Computed values

At the DFT-PBEsol level, ScPtCu (I4mm) shows a mean atomic volume of 16 A^3/atom. At the DFT-PBEsol level, Fe3Co3NiPt (C2/m) shows a mean atomic volume of 11 A^3/atom. According to r²SCAN+rVV10, BaSrNiMoO6 (F-43m) has a mean atomic volume of 12 A^3/atom. At the DFT-PBEsol level, CoPtNi2Al4 (P4mm) shows a mean atomic volume of 12 A^3/atom. According to SG4, CdAc2O4 (Fmmm) has a mean atomic volume of 17 A^3/atom. At the DFT (r2SCAN) level, La3Pd2CuIn3 (P-62m) shows a mean atomic volume of 24 A^3/atom. At the DFT-PBEsol level, AgBi3O4Br2 (Amm2) shows a mean atomic volume of 19 A^3/atom. According to hybrid DFT (HSE06), Nb2AuC (Cmcm) has a mean atomic volume of 15 A^3/atom. At the DFT-PBEsol level, Hf2GaC (R-3m) shows a mean atomic volume of 16 A^3/atom. According to DFT (r2SCAN), Pd2PtZn2O8 (C2/m) has a mean atomic volume of 11 A^3/atom. At the PET-OMAD-S+D3(BJ) (machine-learned potential) level, Al2Se2Te (I41md) shows a mean atomic volume of 26 A^3/atom. At the DFT-PBEsol level, ZrAgAl (P63/mmc) shows a mean atomic volume of 18 A^3/atom. According to PET-OMat-S (machine-learned potential), V2Au (Fmmm) has a mean atomic volume of 15 A^3/atom. At the DFT (r2SCAN) level, K2MnI3Cl3 (Fmm2) shows a mean atomic volume of 33 A^3/atom. According to DFT-PBEsol, ZrPd8 (Immm) has a mean atomic volume of 15 A^3/atom. At the SevenNet-l3i5 (machine-learned potential) level, Ti3SiO (Cmcm) shows a mean atomic volume of 13 A^3/atom. At the DFT-PBEsol level, La4YIn5 (P4/mmm) shows a mean atomic volume of 29 A^3/atom. At the CHGNet 0.3.0 (machine-learned potential) level, MnBi2FeO6 (R-3) shows a mean atomic volume of 13 A^3/atom. At the DFT (r2SCAN) level, Ga4AlAsSb4 (Cm) shows a mean atomic volume of 28 A^3/atom. At the DFT (r2SCAN) level, Co2Cu2Ni3 (P-1) shows a mean atomic volume of 11 A^3/atom. According to PET-OMat-S (machine-learned potential), Mg2Zn3SSe4 (Imm2) has a mean atomic volume of 24 A^3/atom. At the HSE12+SOC level, AuCuIn4 (P4/mmm) shows a mean atomic volume of 22 A^3/atom. At the DFT-PBEsol level, Cd2Hg2ZnSe5 (I-4m2) shows a mean atomic volume of 27 A^3/atom. According to rev-vdW-DF2, Sc2GeBr2 (C2/m) has a mean atomic volume of 24 A^3/atom. At the DFT-PBEsol level, FeRu3Zn12 (Amm2) shows a mean atomic volume of 13 A^3/atom. According to DFT-PBEsol, Sn2Si7C (R3m) has a mean atomic volume of 20 A^3/atom. According to AM05, CaMgIn (Pnma) has a mean atomic volume of 27 A^3/atom. According to DFT (LDA), La8Sb3As2S3 (C2/m) has a mean atomic volume of 28 A^3/atom. According to DFT-PBEsol, TiPdGe (P-6m2) has a mean atomic volume of 15 A^3/atom. When TiPdGe (P-62m) is measured, the volume is 15.52 Å³/atom (293 K, diffraction). At the MACE-MPA-0+D3(BJ) (machine-learned potential) level, SrZnO2 (R-3m) shows a mean atomic volume of 19 A^3/atom. Measurements on SrZnO2 (Pnma) find a volume of 13.90 Å³/atom (diffraction). At the DFT-PBEsol level, MgIn2CuAl3Ge2 (Amm2) shows a mean atomic volume of 18 A^3/atom. At the DFT (r2SCAN) level, Y3AlInN5 (Imm2) shows a mean atomic volume of 13 A^3/atom.